DFT results

With SevenNet-l3i5 (machine-learned potential), we obtain for Ta5Al2C3 [R-3m] (at 16 GPa) a V/N of 12.9 Å³ per atom.

Calculations on Mg2Co3Ni3C2 [P-4m2] with r2SCAN yield a formation energy from the elements of -0.05 eV per atom.

Calculations on TaSnSe4 [P-3m1] with r2SCAN+rVV10 (remark: doubtful: it includes the strain energy of another functional's geometry) yield a formation energy from the elements of -0.63 eV per atom.

With r2SCAN, we obtain for ordered Hf0.25Ti0.75Si [Pm] a shortest bond length from Hf to its first coordination sphere of 2.636 Å and a longest Hf bond length in the first coordination shell of 2.867 Å.

With PBE, we obtain for PdAuAgBi [R-3m] (at p = 5 GPa) a V/N of 18.9 Å³ per atom.

With PBE, we obtain for Na2LiNi3O6 [P-1] (under biaxial strain of -1.5% in the (010) plane) a calculated electronic band gap of 0.00 eV.

Calculations on In4TeSeS2 [R3m] with PBE+D3(BJ) yield a calculated min. direct gap of 0.243 eV.

Calculations on Li8HfO6 [R-3] with GLLB-SC yield a direction-averaged hole mass m_h (harmonic mean) of 1.694 m_0.

With PBE+U, we obtain for Sm2MnNiO6 [P2_1/c] a V/N of 11.6 Å³ per atom.

With PBE, we obtain for wurtzite SiGe [P63mc] a bulk modulus B_0 of 74 GPa.

Calculations on Ag2BiSn [P-6m2] with PBE yield a V/N of 24.2 Å³ per atom.

Calculations on ordered Ga0.5Al0.5N [R-3m] ((0001) biaxial strain, ε_∥ = +2%, ε_⊥ = 0) with PBEsol yield a strain energy per atom of 13.90 meV per atom and a mean in-plane normal stress in the tension-positive convention of 12.16 GPa.

With r2SCAN, we obtain for MgZnCd2O4 [Cmc2_1] (under biaxial strain of -1.2% in the (010) plane) a longest O bond length in the first coordination shell of 2.236 Å and an ε_⊥ (normal to the (010) plane) of 1.480 %.

Calculations on CdZn2Se3 [P3m1] (ordered P3m1 structure with 17% unlike-atom pairs) with MACE-MPA-0+D3(BJ) (machine-learned potential) yield a configurational energy relative to the ordered P3m1 structure containing 33% unlike pairs of -0.473 meV per atom.

Calculations on L12 PtAu3 [Pm-3m] (+0.5% uniaxial strain along [111]) with PBEsol (remark: doubtful: the k-mesh, or the interpolation on it, may be too coarse) yield an electronic DOS in a window of about ±0.2 eV centered on the Fermi energy of 0.468 states/eV per atom and a Fermi velocity averaged over the Fermi surface of 6.832 10⁵ m/s.

With PBEsol, we obtain for Bi3AsSeTe5 [Cm] a formation energy from the elements of -0.19 eV per atom.

With PBE, we obtain for BaTe2 [I4/mcm] an electron effective mass of 0.34 m_0.

Calculations on PbSnAs2 [R3m] with r2SCAN+D3(BJ) yield a ρ of 5.871 g/cm3, an average distance from each atom to its closest neighbor of 2.647 Å, a lattice constant a of 4.142 Å, a cell parameter along the c axis of 27.16 Å and a Sn-site bond length averaged over the 4 nearest neighbours of 2.642 Å.

In experiments on YAlO3 (P63/mmc) at ambient pressure, the volume is 12.34 Å³/atom (diffraction). Calculations on cubic perovskite yttrium orthoaluminate (at p = 2 GPa) with PBEsol yield a V/N of 9.8 Å³ per atom.

Measurements on unstrained ZnCO3 (R-3c) find a volume of 9.39 Å³/atom (diffraction). Calculations on smithsonite (zinc carbonate) [R-3c] (under biaxial strain of +1.5% in the (0001) plane) with MACE-MPA-0 (machine-learned potential) yield a V/N of 10.0 Å³ per atom.

Calculations on Ge7C [P3m1] (under biaxial strain of -1.6% in the (0001) plane) with r2SCAN yield a strain energy per atom of 6.844 meV per atom and a mean in-plane normal stress in the tension-positive convention of -3.383 GPa.

With PET-OMat-S (machine-learned potential), we obtain for LaCoCuSi2 [I-4m2] an arithmetic mean of the Voigt and Reuss shear moduli of 63.02 GPa, a Young's modulus E in the Hill approximation of 158.9 GPa, an elastic constant C11 of 194.6 GPa, an elastic constant C12 of 62.10 GPa, an elastic constant C13 of 82.29 GPa and an elastic constant C33 of 155.5 GPa.

Calculations on YScAl2N4 [R-3m] with PBEsol yield a direction-averaged hole mass m_h (harmonic mean) of 0.449 m_0, an arithmetic mean of the Voigt and Reuss shear moduli of 128.2 GPa, a Young's modulus E in the Hill approximation of 320.6 GPa, an elastic constant C11 of 402.8 GPa and an elastic constant C12 of 133.5 GPa.

With GLLB-SC, we obtain for HgCdSnSe2S2 [C2] (constrained to the HgZnSnSe2S2 lattice) a calculated electronic band gap of 1.51 eV.

With PBE+D3(BJ), we obtain for a sheet of BiSb3Se2Te4 a calculated electronic band gap of 0.68 eV.

Experiment gives Ge (Fd-3m) a Vickers hardness of 780 kgf/mm² (diamond), a longitudinal speed of sound of 5.41 km/s, a transverse speed of sound of 3.26 km/s and a Debye temperature of 374 K (compiled low-temperature limit). Calculations on diamond-cubic germanium with PET-MAD-S 1.6 (machine-learned potential) yield an estimated Vickers hardness (empirical correlation) of 5.422 GPa, a polycrystalline longitudinal sound velocity of 4.533 km s⁻¹, a S-wave velocity of the polycrystalline material of 2.617 km s⁻¹ and a Debye temperature Θ_D from the average sound velocity of 304.2 K.

Calculations on B2NP [R3m] (under biaxial strain of -1.6% in the (0001) plane) with PET-OMAD-S (machine-learned potential) yield a minimum optical phonon frequency ω_min at the Γ point (imaginary modes negative) of 280.6 1/cm.

Calculations on Co6TaGeSi [P-6] (spin-paired calculation) with PBEsol yield a lattice constant a of 6.695 Å, a cell parameter along the c axis of 2.643 Å, a ρ of 10.28 g/cm3 and an average distance from each atom to its closest neighbor of 2.379 Å.

Calculations on Ge4SSe2Te [Pm] with rev-vdW-DF2 yield a direction-averaged hole mass m_h (harmonic mean) of 0.313 m_0.

Calculations on L10 NiZn (-0.5% [110] uniaxial strain) with WC yield an electronic DOS in a window of about ±0.2 eV centered on the Fermi energy of 0.301 states/eV per atom, a strain energy per atom of 0.141 meV per atom and a uniaxial stress σ (positive in tension) of -0.641 GPa.

Calculations on CdSnO2 [P4mm] with HSE06@PBE yield a calculated min. direct gap of 1.458 eV.

With MACE-MPA-0 (machine-learned potential), we obtain for Zn2InAl3O8 [Cm] an arithmetic mean of the Voigt and Reuss shear moduli of 70.88 GPa and a Young's modulus E in the Hill approximation of 187.6 GPa.